First-principles data

Ac1 Al2 Mn2 (space group I4/mmm) | r2SCAN | ΔHf -0.2 eV/atom
Al1 Li1 O2 (space group P6₃mc) | r2SCAN | ΔHf -2.9 eV/atom [experiment: Al1 Li1 O2 (P41212): formation enthalpy -1190 kJ/mol (298 K, Kubaschewski's thermochemical tables)]
VCoB2 (space group Pnma) | r2SCAN | ΔHf -0.5 eV/atom
Ba1 F1 Fe1 O2 (space group Imma) | r2SCAN | ΔHf -2.7 eV/atom